Computed values

We ran r2SCAN meta-GGA on PdNa3O4 (space group P2/c) and found that its mean atomic volume is 12 A^3/atom.
We ran r2SCAN+rVV10 on In4GeS3 (space group Pmmn) and found that its enthalpy of formation is -0.4 eV per atom.
When C12H12Cl2CuN4O10 (space group P-1) is calculated with r2SCAN+rVV10, the mean atomic volume is 10 A^3/atom. Experiment gives it a volume of 11.15 Å³/atom (293 K, diffraction).
We ran r2SCAN meta-GGA on AlAu3Ca3 (space group C2/m) and found that its Fermi-level DOS projected onto Ca 3d orbitals (per eV per Ca atom) is 0.44, its Fermi-level DOS projected onto Au 5d orbitals (per eV per Au atom) is 0.065 and its Fermi-level DOS projected onto Al 3p orbitals (per eV per Al atom) is 0.87.
We ran r2SCAN meta-GGA on AlV3 (space group P4/mmm) and found that its reflectivity at 450 nm is 48 %, its reflectivity at 550 nm is 53 %, its reflectivity at 633 nm is 55 % and its reflectivity at 650 nm is 56 %.
We ran HSE06 hybrid DFT on ordered Hf0.5Ti0.5S3 (space group Pm) and found that its computed energy gap is 1.5 eV.
We ran r2SCAN meta-GGA on InZn2Au2AgY3 (space group Amm2) and found that its unscreened Drude plasma energy is 3.97 eV, its minimum unscreened plasma energy over polarizations is 2.77 eV, its energy of the lowest plasmon mode is 12.70 eV, its negative of the ratio of the real to the imaginary part of the permittivity at 633 nm is 0.23, its solar absorptance at zero transmittance is 41 % and its luminous transmittance T_lum for a 10 nm thin film is 26 %.
When RbK2Tl3Br6 (space group C2/m) is calculated with r2SCAN+rVV10, the Vzz(Rb) is -0.81 ×10²¹ V/m², the EFG asymmetry parameter η at the Rb site is 0.63, the magnitude of CQ(Rb) is 2.62 MHz, the highest zero-field quadrupole resonance frequency of the Rb nuclei is 1.39 MHz, the Vzz(K) is -0.21 ×10²¹ V/m² and the EFG asymmetry parameter η at the K site is 0.39.
We ran r2SCAN meta-GGA on SnTi3H2 (space group Ama2) and found that its DOS(EF) (with SOC) is 0.58 per eV per atom.
We ran r2SCAN meta-GGA on Cu5O13P3 (space group P21/m) and found that its mean atomic volume is 12 A^3/atom.
We ran r2SCAN meta-GGA on LaSi2 (space group P6/mmm) and found that its absorption cross section per unit volume of a small sphere in water from 400 to 700 nm is 20 μm²/μm³ and its absorption cross section per unit volume of a small sphere in water from 700 to 1350 nm is 4.3 μm²/μm³.
We ran r2SCAN meta-GGA on InPd15Y4 (space group P4/mmm) and found that its DOS(EF) is 0.46 per eV per atom.
We ran r2SCAN meta-GGA on Rh6MoV (space group P-6m2) and found that its mean Bader charge on vanadium atoms is 1.29 e, its mean Bader charge on molybdenum atoms is 1.02 e and its mean Bader charge on rhodium atoms is -0.39 e.
When BaPb (space group Cmcm) is calculated with r2SCAN meta-GGA, the enthalpy of formation is -0.8 eV per atom. When it is measured, the formation enthalpy is -150 kJ/mol, or -0.7773 eV/atom.
We ran r2SCAN+rVV10 on C5H5ClCuN3O2 (space group P21/c) and found that its stiffness matrix element C11 is 24.2 GPa, its stiffness matrix element C12 is 12.4 GPa, its stiffness matrix element C13 is 14.1 GPa, its stiffness matrix element C22 is 32.4 GPa, its stiffness matrix element C23 is 21.3 GPa and its stiffness matrix element C33 is 40.2 GPa.
When Cs4Ce3USe8 (space group R-3m) is calculated with r2SCAN+rVV10, the opposite-spin valence band edge below the VBM is 2.09 eV and the energy of the other spin channel's band edge above the conduction band minimum is 0.21 eV.